First-principles data

rev-vdW-DF2 gives a sheet of Cr2Se2Te in R3m (3 layers) a maximum site-projected spin moment of 3.021 μB. DFT (r2SCAN) gives the (110) surface plane of delta-TiH2 in #225 (film thickness 7.8 Å) a calculated electronic band gap of 0.00 eV. When bulk TiH2 (Fm-3m) is measured, the band gap is 0 eV (metallic, no gap). non-SCC DFTB+LJ (tight binding) predicts that BN in #42 has a hole effective mass mh* harmonically averaged over directions of 1.002 mₑ. DFT (PBEsol) predicts that the (10-11) surface of BaCd2Sb2 in P-3m1 (11.0 Å film) has a conduction band minimum below the vacuum level of 3.30 eV. DFT (r2SCAN) gives ordered Zr0.5Ti0.5Si2 in #22 a DOS near EF (about ±0.4 eV) of 0.333 states/eV per atom. DFT (PBEsol) gives ordered Ga0.75Al0.25As0.75Sb0.25 in #6 a lattice parameter along the a axis of 7.101 Å, a cell length b of 4.104 Å and a lattice parameter c of 7.115 Å. r2SCAN+D3(BJ) gives S substituting for Cl in ZrCl3 in P63/mcm (1 in 18) a substitutional energy of 0.33 eV. DFT (PBE) predicts that the (010) surface plane of ordered Ta0.5Nb0.5As0.5P0.5 in #44 (film thickness 5.1 Å) has a WF of 4.43 eV. DFT-LDA predicts that B3PN2 in #36 has a hole effective mass mh* harmonically averaged over directions of 0.734 mₑ. PET-OMAD-S (machine-learned potential) gives the (0001) surface plane of α-Ti in #194 (film thickness 4.6 Å) a specific surface energy of 1.77 J m-2. In experiments on Ti (P63/mmc), the mean surface energy is 1.7 J/m². WC predicts that the (001) surface of W2Mo in I4/mmm (9.4 Å film) (remark: doubtful: it includes the strain energy of another functional's geometry) has a specific surface energy of 4.26 J m-2. MACE-MPA-0 (machine-learned potential) gives BaSrLaRuO6 in #146 a K0 of 114 GPa. revPBE+D3(BJ) gives the (11-20) surface plane of InGaAlAs3 in #156 (film thickness 4.2 Å) a conduction band minimum below the vacuum level of 3.47 eV. RPBE predicts that the (110) surface plane of CdSe in #225 (film thickness 4.0 Å) has a valence band maximum below the vacuum level of 4.99 eV. Experiment gives CdSe (phase not stated) an ionisation energy of 6.62 eV (single crystal, (110) face, 1x1 surface). optB88-vdW predicts that Ge substituting for Bi in BiTaS4 in P-6m2 (1 in 4) (remark: doubtful: it includes the strain energy of another functional's geometry) has a substitutional energy of -0.57 eV. DFT (PBEsol) predicts that the (10-10) surface plane of ordered Sc0.5Al0.5N in #166 (film thickness 3.5 Å) has a specific surface energy of 2.37 J m-2.